Calculated properties

* NaBa2O6Cl in Fm-3m, cubic: MACE-MPA-0 (machine-learned potential) volume 15 Å³ per atom
* CsInMo2O8 in P-3m1, trigonal, uniaxial strain ε = +1.2% along [11-20]: r2SCAN meta-GGA volume 20 Å³ per atom
* PdAg2Cu3Sn6 in P3m1, trigonal, uniaxial strain ε = +2% along [0001]: r2SCAN meta-GGA volume 21 Å³ per atom
* MgHfPtZn in P4/nmm, tetragonal: r2SCAN meta-GGA volume 17 Å³ per atom
* sodium hexafluoroantimonate(V) in Fm-3m, cubic: r2SCAN+SOC volume 18 Å³ per atom; vs expt.: volume = 17.13 Å³/atom (diffraction)
* NbMoPt6 in P4/mmm, tetragonal: PET-OMat-S (machine-learned potential) volume 16 Å³ per atom
* K2PdHg2Cl8 in C2/m: HSE06 hybrid DFT volume 29 Å³ per atom
* CaCuF6 in R-3, rhombohedral: DFT (PBEsol) volume 13 Å³ per atom
* Ti3RuZn2 in P4/mmm, tetragonal: r2SCAN meta-GGA volume 15 Å³ per atom
* MnPt4Ni3 in I4/mmm, tetragonal: r2SCAN meta-GGA (remark: doubtful) volume 14 Å³ per atom
* CuAu-ordered In0.5Ga0.5P in P-4m2, tetragonal, +1.2% biaxial strain parallel to (001): GFN1-xTB (tight binding) volume 24 Å³ per atom
* ordered InAs0.5Sb0.5 in Aem2, orthorhombic: r2SCAN meta-GGA volume 32 Å³ per atom
* Ta2Co3Al in Cmmm, orthorhombic: r2SCAN meta-GGA volume 13 Å³ per atom
* TiIn2AlO6 in R3, -1% biaxial strain in the (0001) plane: r2SCAN meta-GGA volume 11 Å³ per atom
* Ag2SiSe3 in Cc, monoclinic: DFT (PBEsol) volume 24 Å³ per atom
* Co4PtNi4 in I4/mmm, tetragonal, uniaxial strain ε = -1.2% along [100]: DFT (PBEsol) volume 11 Å³ per atom